Computed values

DFT (r2SCAN) predicts that the HgCdS2(100) surface (Pca2_1) (thickness t = 10.8 Å) has an E_vac − E_CBM of 4.57 eV.

DFT (r2SCAN) gives a 2D slab of BiSrTe2F (remark: doubtful: the k-mesh, or the interpolation on it, may be too coarse) an E_vac − E_CBM of 4.47 eV.

DFT (LDA) predicts that the rutile titanium dioxide(001) surface (thickness t = 4.4 Å) has an E_vac − E_CBM of 4.44 eV. As measured, TiO2 (rutile, P42/mnm) has an electron affinity of 3.9 eV (approximate).

DFT (LDA) predicts that the (010) surface of GeSi2N4 (P21/m) (7.4 Å film) has an E_vac − E_CBM of 5.26 eV.

PBE+D3(BJ) gives a 2D slab of indium oxychloride (Pmmn) (2 layers thick) an E_vac − E_CBM of 5.13 eV.

DFT (PBEsol) gives the CuPt-ordered GaAlAs2(11-20) surface (thickness t = 4.0 Å) an E_vac − E_CBM of 3.79 eV.

r2SCAN+D4 gives the hexagonal cadmium telluride(10-10) surface (thickness t = 15.9 Å) an E_vac − E_CBM of 3.98 eV. Experiment gives CdTe (F-43m) an electron affinity of 4.28 eV.

revPBE predicts that a 2D slab of CdI2-type nickel dioxide (2 layers thick) has an E_vac − E_CBM of 6.85 eV.

DFT (r2SCAN) gives the Cd3MgS2Te2(11-20) surface (R3m) (thickness t = 6.5 Å) an E_vac − E_CBM of 3.66 eV.

LAK predicts that the Li4NF(001) surface (I4_1/a) (thickness t = 7.4 Å) has an E_vac − E_CBM of 1.67 eV.

r2SCAN+rVV10 gives a sheet of SnGeS2Se2 (Pm) (3 layers) (remark: doubtful) an E_vac − E_CBM of 5.50 eV.

DFT (PBE) gives a 2D slab of Mo2SeS3 an E_vac − E_CBM of 4.16 eV.

HSE06@PBE predicts that a neutral Se vacancy in a sheet of GaSe (36-atom cell) (remark: doubtful: differences from other cells or methods may come from unequal k-meshes, smearings or other settings) has an E_vac − E_CBM of 4.50 eV.

DFT (PBEsol) gives the (001) surface of rock-salt SnSe (Fm-3m) (12.0 Å film) an E_vac − E_CBM of 3.62 eV. As measured, SnSe (orthorhombic (GeS-type, Pnma)) has an electron affinity of 4.03 eV ((100) face, photoemission plus optical absorption).

PW91 predicts that the chalcopyrite copper gallium diselenide(110) surface (I-42d) (thickness t = 7.9 Å) has an E_vac − E_CBM of 3.84 eV. In the lab, CuGaSe2 (I-42d) shows an electron affinity of 4 eV.

DFT (PBEsol) predicts that the strontium bromide(100) surface (Pnma) (thickness t = 5.8 Å) has an E_vac − E_CBM of 2.79 eV.